{"formula": "hexagonal GaTe", "sg": "P63/mmc", "case": "+2.4% uniaxial strain along [1-100], other dimensions held", "xc": "rVV10", "remark": "without LO-TO splitting", "top optical phonon [cm-1]": 260, "measured": "GaTe (P63/mmc): highest zone-centre phonon 287 cm⁻¹ (by Raman spectroscopy, on a film)"}
{"formula": "monoclinic Sc2CuAgSe4", "sg": "Cm", "case": "at 3 GPa", "xc": "HSE06", "theoretical band gap [eV]": 1.68}
{"formula": "tetragonal Mg5Zn2O7", "sg": "I4/mmm", "case": "at 10 GPa", "xc": "r²SCAN", "volume [Å³/atom]": 8.9}
{"formula": "orthorhombic ReFeB2", "sg": "Amm2", "xc": "PBEsol", "net moment [μB/atom]": 0.36}
{"formula": "tetragonal Mo2RuNi", "sg": "P4/mmm", "xc": "BLYP", "energy of formation [eV/atom]": -0.03}
{"formula": "trigonal TaTi2SiC4", "sg": "P3m1", "xc": "HSE06", "volume [Å³/atom]": 12.6}
{"formula": "orthorhombic VAl", "sg": "Cmmm", "xc": "r2SCAN+D3(BJ)-ATM", "density of states within about 0.2 eV of the Fermi level [states/eV per atom]": 0.550, "mean Fermi velocity [10⁵ m/s]": 3.914, "Drude plasma energy (mean over directions) [eV]": 4.692, "resistivity times mean free path, ρλ (mean over directions) [10⁻¹⁶ Ω m²]": 11.78}
{"formula": "LaCuGa2", "sg": "R-3m", "xc": "r²SCAN", "lowest optical phonon at the zone centre (negative if imaginary) [cm⁻¹]": 93.69, "resistivity from phonons at 300 K (in the basal plane) [μΩ cm]": 19.41, "resistivity from phonons at 300 K (along c) [μΩ cm]": 43.16, "electron-phonon coupling constant λ": 0.408, "electrons' mean free path at 300 K [nm]": 7.030}
{"formula": "rhombohedral LaLuSbTe", "sg": "R3m", "xc": "PBEsol", "volume [Å³/atom]": 29.8}
{"formula": "cubic LiTiCu4", "sg": "F-43m", "xc": "PET-OMAD-S (machine-learned potential)", "shear modulus (Hill average) [GPa]": 56.36, "Young's modulus (Hill average) [GPa]": 146.1, "elastic constant C11 [GPa]": 174.1, "elastic constant C12 [GPa]": 92.05, "elastic constant C44 [GPa]": 69.72, "Poisson's ratio (Hill average)": 0.296}
{"formula": "cubic Nb3Rh", "sg": "Fm-3m", "xc": "r²SCAN", "remark": "without LO-TO splitting", "top optical phonon [cm-1]": 227}
{"formula": "orthorhombic BeHgZnSe3", "sg": "Imm2", "xc": "DSH", "theoretical band gap [eV]": 2.06}